Simulation summary

Within revTPSS, C14 ScMn₂ (P6₃/mmc, #194) is found to have an a-axis lattice constant of 4.833 Å and a c-axis lattice parameter of 8.092 Å. As measured, ScMn2 (P63/mmc) has a = 5.03, c = 8.19 Å (MgZn2 type (C14)).
wolframite InNbO₄ was studied in r2SCANh, where its a-axis lattice constant equals 4.845 Å, its b-axis length equals 5.777 Å, its c-axis lattice parameter equals 5.139 Å and its β equals 91.05 deg. As measured, it has a = 4.836, b = 5.771, c = 5.144 Å (powder X-ray diffraction, on the paper's own axes).
NaCl-type LiH was studied in r2SCAN, where its a-axis lattice constant equals 4.011 Å. Measurements on it find a = 4.08 Å (NaCl type, 298 K).
Within B3LYP, calcite-type NiCO₃ is found to have an a-axis lattice constant of 4.635 Å and a c-axis lattice parameter of 14.975 Å. When it is measured, a = 4.602, c = 14.729 Å (calcite structure, powder, 300 K, energy-dispersive XRD).
Within HSE06+D3, CsLaP₄O₁₂ (P2₁, #4) is found to have an a-axis lattice constant of 7.210 Å, a b-axis length of 9.249 Å, a c-axis lattice parameter of 8.785 Å and a β of 99.17 deg.
Cs₂W₃O₉(TeO₃) (P6₃, #173) was studied in PBE0, where its a-axis lattice constant equals 7.325 Å and its c-axis lattice parameter equals 12.768 Å. Measurements on it find a = 7.328, c = 12.408 Å (296 K, diffraction).
D023 HfAl₃ (I4/mmm, #139) was studied in PBE, where its a-axis lattice constant equals 4.002 Å and its c-axis lattice parameter equals 17.194 Å. Measurements on HfAl3 (I4/mmm) find a = 3.99, c = 17.15 Å (X-ray diffraction).
Within HSEsol, perovskite KZnF3 (Pm-3m) is found to have an a-axis lattice constant of 4.022 Å. In the lab, it shows a = 4.058 Å (cubic perovskite).
A-type Ce₂O₃ was studied in LAK, where its a-axis lattice constant equals 3.900 Å and its c-axis lattice parameter equals 6.201 Å. In experiments on it, a = 3.891, c = 6.059 Å (hexagonal).
A15 Nb₃Ir was studied in AM05, where its a-axis lattice constant equals 5.103 Å. In the lab, Nb3Ir (Pm-3n) shows a = 5.135 Å (experimental value quoted from ICSD 640833).
Within MS2, alpha-Bi2O3 (P21/c) is found to have an a-axis lattice constant of 5.842 Å, a b-axis length of 8.130 Å, a c-axis lattice parameter of 7.455 Å and a β of 112.62 deg. Experiment gives it a = 5.849, b = 8.164, c = 7.504 Å (alpha, monoclinic, 300 K, synchrotron powder XRD, on the paper's own axes).
Within HSEsol, BeAl2O4 (Pnma) is found to have an a-axis lattice constant of 9.338 Å, a b-axis length of 5.437 Å and a c-axis lattice parameter of 4.396 Å. In the lab, it shows a = 9.415 Å (X-ray diffraction, on the paper's own axes).